B2 NiAl [Pm-3m] | MS-PBEl | volume 12 Å³/atom [lab value: volume = 11.96 Å³/atom (diffraction)]
VSr3PO8 [R3m] | DFT (PBEsol) | volume 13 Å³/atom